First-principles data

- Pt6GeSi2 (space group P31m), +1.5% biaxial strain in the (0001) plane: r2SCAN+rVV10 density of states within about 0.2 eV of the Fermi energy 0.165 states/eV per atom, elastic strain energy 3.677 meV per atom, average in-plane normal stress (+ tensile, − compressive) 2.590 GPa
- Al4SSe3 (space group P3m1), +1.5% (0001) biaxial strain: PBE+D3(BJ) electron band mass 0.70 m_e
- zinc-blende CdTe, uniaxial strain ∥ [110]: -1.2%: bond-order (force field) elastic strain energy 0.674 meV per atom, uniaxial stress (tension positive) -0.523 GPa
- Ag3Au2Ga2In5 (space group Cm): DFT-r2SCAN density of states within about 0.4 eV of the Fermi energy 0.302 states/eV per atom
- rock-salt BrRb, +3% (110) biaxial strain: DFT-PBEsol mean atomic volume 40.9 Å³/atom; vs experimental value: unstrained BrRb (Fm-3m): volume 40.65 Å³/atom (diffraction)
- Co6NiPd (space group Pm), under biaxial strain of -4.5% in the (001) plane, other dimensions fixed: EAM (force field) elastic strain energy 72.24 meV per atom, average in-plane normal stress (+ tensile, − compressive) -25.00 GPa
- C2MoTi (space group P4/mmm): DFT-PBEsol computed band gap 0.00 eV
- CPbSeSi (space group R3m), under 2 GPa: DFT-PBE mean atomic volume 23.1 Å³/atom